DFT results

Compound; Symmetry; Functional; Result; experimental value
Sr2Cr3As2O2; I4/mmm; r2SCAN+rVV10; cell volume per atom 16.7 Å3/atom; -
Nb2Ni3Ga(0001) surface; P63/mmc; RPBE; Ead of H using RPBE -0.49 eV; -
ordered ZnSiAs1.5P0.5; C2; r2SCAN+D4; net magnetic moment μ 0.00 μ_B/atom; -
Ca12RuV7O32; P1; r2SCAN meta-GGA; "ρ_calc 3.64 g/cm3; energy above the lowest-energy combination of other phases 14 meV per atom; atomisation energy per atom 5.93 eV per atom"; -
Ba2Bi3; Immm; r2SCAN+rVV10; "G-modulus 18 GPa; Young's modulus E 47 GPa"; -
ZrBeSi; P63/mmc; DFT (PBEsol); net magnetic moment μ 0.00 μ_B/atom; -
PtTe2(0001) surface; P-3m1; vdW-DF-cx; workfunction 4.52 eV; PtTe2 (1T, P-3m1): work function 4.65 eV (single crystal, (001) face, ultraviolet photoelectron spectroscopy)
LiTaO3; Pnma; HSE06 hybrid DFT; "computed lowest direct bandgap 4.27 eV; bandgap calculated with spin–orbit coupling (SOC) 4.27 eV"; LiTaO3 (R3c): smallest direct gap 4.9 eV (298 K), band gap 4.7 eV